## beryllia in I4/m
PBEsol results
a-axis lattice constant: 6.806 Å
unit-cell parameter c: 2.768 Å
density: 2.591 g/cm^3
avg. NN distance r<sub>NN</sub>: 1.588 Å
observed: BeO (wurtzite, P63mc): density = 3.03 g/cm³

## Cd4SSe2Te in P-4m2
PBEsol+U+SOC results
min. optical phonon freq. at Γ (imag. as negative): 31.23 cm-1

## HfZrO4 in I41/a
MS0 results
V/N: 11 A^3/atom

## Hf<sub>3</sub>PtS<sub>7</sub>Te in R3m
GW (G0W0 from r²SCAN) results
calculated smallest valence-to-conduction band gap at the same k-point: 1.488 eV

## CrP in Cmcm
TM results
formation energy: -0.3 eV atom⁻¹
observed: CrP (Pnma): formation enthalpy = -0.5529 eV/atom (298 K, relative to red phosphorus)

## hafnium trisulphide in P2<sub>1</sub>/m, uniaxial strain ∥ [010]: -3%
r²SCAN+D3(BJ) results
a-axis lattice constant: 5.113 Å
lattice constant b: 3.477 Å
unit-cell parameter c: 9.029 Å
density: 5.730 g/cm^3
avg. NN distance r<sub>NN</sub>: 2.313 Å
min. Hf–1NN distance: 2.555 Å
observed: HfS3 (P21/m): a = 5.092, b = 3.595, c = 8.967 Å (diffraction, on the paper's own axes); unstrained HfS3 (P21/m): density = 5.7 g/cm³

## MgCuP in P4/nmm
OFR2 results
relative total energy (F-43m phase taken as zero): -42.10 meV/atom

## Ni<sub>2</sub>CuAl in P4/mmm
TM results
electronic DOS in a window of about ±0.2 eV centered on the Fermi energy: 0.266 states/eV per atom
average Fermi velocity: 4.443 10⁵ m/s

## InAl<sub>4</sub>SbP<sub>4</sub> in Cm
r2SCAN results
Sb–neighbour distance averaged over the 4 closest atoms: 2.621 Å
P–neighbour distance averaged over the 4 closest atoms: 2.432 Å

## MgIn2SnAs4 in I-42m, +1% biaxial strain in the (001) plane
LDA results
V/N: 27 A^3/atom

## In<sub>2</sub>Al<sub>2</sub>N<sub>3</sub>P in Pmm2
LDA results
V/N: 15 A^3/atom

## SSeSn4Te2 in Pmm2, orthorhombic
PBEsol results
calculated bandgap energy: 0.0 eV

## Ga<sub>5</sub>AlP<sub>4</sub>Sb<sub>2</sub> in Pmm2
PBEsol results
formation energy: -0.3 eV atom⁻¹

## vanadium sesquisulfide in R-3c, P = 2 GPa
GAM results
electronic DOS in a window of about ±0.2 eV centered on the Fermi energy: 0.873 states/eV per atom

## V<sub>2</sub>Co in I4/mcm
PET-OMat-S (machine-learned potential) results
remark: without LO-TO splitting
highest optical phonon frequency at Γ: 372 cm-1

## BaAgAl in P4/nmm, at the lattice parameters of BaAgSn
SOGGA results
electronic DOS in a window of about ±0.2 eV centered on the Fermi energy: 0.973 states/eV per atom

## Sc<sub>3</sub>Pd<sub>2</sub>Zn in P4/mmm
LDA results
remark: doubtful: it includes the strain energy of another functional's geometry
formation energy: -0.7 eV atom⁻¹

## MnIrCoGe in F-43m, at 12 GPa
SevenNet-0 (machine-learned potential) results
remark: without LO-TO splitting
highest optical phonon frequency at Γ: 230 cm-1

## MgHg<sub>4</sub>Se<sub>5</sub> in I-4m2, at the lattice parameters of MgHg<sub>4</sub>S<sub>5</sub>
HSE06 results
calculated smallest valence-to-conduction band gap at the same k-point: 0.683 eV

## TiGaSi in Cmcm, P = 12 GPa
r2SCAN results
a-axis lattice constant: 3.569 Å
lattice constant b: 13.08 Å
unit-cell parameter c: 3.540 Å
density: 5.855 g/cm^3
avg. NN distance r<sub>NN</sub>: 2.497 Å
min. Ga–1NN distance: 2.514 Å

## VFe<sub>4</sub>Pd in F-43m
PBEsol results
remark: doubtful
V/N: 12 A^3/atom

## gamma′-tetracobalt nitride
vdW-DF-cx results
electronic DOS in a window of about ±0.2 eV centered on the Fermi energy: 1.390 states/eV per atom
spin polarisation near the Fermi level: -78.48 %
largest single-site spin moment (m<sub>max</sub>): 1.864 Bohr magnetons
observed: Co4N (Pm-3m): ordered moment = 1.75 μB (film, for Co, 17 K, polarised neutron reflectivity at 0.5 T)

## caesium telluride in Pnma
SCAN+rVV10 results
formation energy: -1.2 eV atom⁻¹
observed: formation enthalpy = -361.42 kJ/mol (solution calorimetry)

## Pt<sub>6</sub>SnPb<sub>5</sub> in R32, -1.5% (0001) biaxial strain
r2SCAN results
strain perpendicular to the (0001) plane: 1.002 %